Computed values

Formula, Symmetry, Method, Remark, Enthalpy of formation [eV atom⁻¹], measured
Cs5P5Se12, P-4, PBE, -, -0.63, -
A15 Mo3Ga, Pm-3n, vdW-DF2, -, -0.02, "formation enthalpy -66.4 kJ/mol (powder, high-temperature direct synthesis calorimetry)"
tetragonal calcium tungsten oxide, -, vdW-DF2, -, -3.05, formation enthalpy -2.8 eV/atom (298 K)
SrIn2As2, P6_3/mmc, vdW-DF3-opt2, -, -0.64, -
carlinite (thallous sulfide), -, SCAN, -, -0.39, "Tl2S (anti-CdI2 type): formation enthalpy -97 kJ/mol, or -0.335 eV/atom"
orthorhombic SrPbO3, Pnma, r2SCAN+D4, -, -1.98, "formation enthalpy -949.4 kJ/mol, or -1.968 eV/atom (powder, 298.15 K, isoperibol solution calorimetry in 6M HCl)"
BaSO4, Pnma, HSEsol, -, -2.45, formation enthalpy -1473.2 kJ/mol (298 K)
1T-titanium diselenide, P-3m1, HSE06+D3, -, -1.27, -
Cu4O3, I4_1/amd, BLYP, -, -0.64, -
cubic rubidium calcium fluoride, -, rev-vdW-DF2, -, -3.60, -
barium copper sulfur fluoride, P4/nmm, PBEsol, -, -2.10, -
vacancy-ordered double perovskite cesium hexaiodotellurate, -, RPBE, -, -0.82, -
Na2Be4(B2O5)(BO3)2, P1, r2SCANh, -, -2.72, -
cubic iron germanide, -, r2SCAN0, -, 0.19, -
rocksalt gadolinium mononitride, -, optB86b-vdW, -, -1.79, formation enthalpy -331 kJ/mol (rock salt)
β-K2SO4-type thallium(I) selenate, -, BLYP, it relaxed far from the starting structure, -0.85, formation enthalpy -151 kcal/mol (298 K)